Crystal & Space group & Case & experiment & Functional & Volume per atom [A^3/atom] \\
\hline
ordered AlP$_{0.75}$As$_{0.25}$ & Pmm2 & - & - & sX-LDA & 20 \\
ordered ZrSSe$_{0.5}$Te$_{0.5}$ & P3m1 & +1.5% biaxial strain in the (0001) plane & - & LDA & 24 \\
gupeiite (triiron silicide) & - & -2.4% uniaxial strain along [001] & unstrained Fe3Si (Fm-3m): volume = 11.24 Å³/atom (diffraction) & LDA & 10 \\
SrLa$_2$Ga$_3$ & P4/mmm & - & - & PBEsol & 26 \\
ordered In$_{0.25}$Ga$_{0.75}$As$_{0.25}$Sb$_{0.75}$ & Cm & at 6 GPa & - & PBEsol & 21 \\
SrCa2O3 & P-3m1 & - & - & SOGGA11 & 16 \\
ordered Cs$_{0.5}$Rb$_{0.5}$AuTeSe$_2$ & C2 & - & - & PBEsol & 31 \\
LaPdSn & P-6m2 & - & - & r2SCAN & 25 \\